Simulation summary

[r²SCAN+D3(BJ)] AlN, under uniaxial strain of +3% in the [1-100] direction: CBM effective mass = 0.30 mₑ
[DFT (PBE)] TiTa2C3 [P-3m1]: formation enthalpy = -0.77 eV/atom
[DFT (PBEsol)] ordered Li2Se0.5S0.5 [R-3m], 1/1 SL: static εr = 7.7
[DFT (r2SCAN)] fluorite-type PtAl2 [Fm-3m]: atomic volume = 17.2 Å3/atom [expt.: volume = 17.20 Å³/atom (diffraction)]
[DFT (r2SCAN)] cristobalite-type BAsO4 [I-4], at 6 GPa (remark: doubtful): directionally averaged hole effective mass (harmonic mean) = 2.505 mₑ
[WC] Al3PAs2 [P3m1]: directionally averaged hole effective mass (harmonic mean) = 0.273 mₑ
[DFT (PBEsol)] face-centered cubic La: compression modulus = 27 GPa [expt.: bulk modulus = 24.8 GPa (fcc)]
[DFT (PBEsol)] Ga3Pt2 [P-3m1]: electron-phonon resistivity at 300 K = 15.5 μΩ·cm
[DFT (LDA)] AlGaInP3 [P3m1], under uniaxial strain of +2.4% in the [0001] direction: atomic volume = 21.8 Å3/atom
[AM05] fcc Li: near-Fermi-level density of states (DOS, window half-width ≈ 0.2 eV) = 0.495 states/eV per atom, average vF = 7.980 10⁵ m/s, unscreened plasma energy averaged over polarisation directions = 6.667 eV, product of resistivity and electron mean free path, averaged over directions = 9.367 10⁻¹⁶ Ω m² [expt.: Li (Im-3m): plasma energy = 6.4 eV (Drude fit to optical data)]
[DFT (PBEsol)] NbP [I41md], 12 GPa: C44 = 118.6 GPa, Poisson's ratio from the Hill-averaged bulk and shear moduli = 0.285, polycrystalline P-wave velocity = 7.756 km/s, polycrystalline transverse sound velocity = 4.254 km/s, Debye characteristic temperature from elastic data = 576.1 K [expt.: NbP (tetragonal non-centrosymmetric, I41md) at ambient pressure: C44 = 109 GPa (single crystal, 77 K, ultrasound pulse-echo)]
[DFT (PBEsol)] calcite-type ScBO3, 3 GPa (remark: doubtful): directionally averaged hole effective mass (harmonic mean) = 1.599 mₑ
[DFT (r2SCAN)] AlLaSi [P-6m2], in the SrAlSi lattice (remark: doubtful): near-Fermi-level density of states (DOS, window half-width ≈ 0.2 eV) = 0.286 states/eV per atom
[MACE-MPA-0 (machine-learned potential)] RhPd3 [Pm-3m]: atomic volume = 15.1 Å3/atom
[WC+SOC] nickeline (NiAs) (remark: doubtful): average vF = 5.341 10⁵ m/s
[DFT (r2SCAN)] alpha-GeTe [R3m], -2% biaxial strain parallel to (0001): strain energy per atom = 6.670 meV/atom, average in-plane normal stress (+ tensile, − compressive) = -1.897 GPa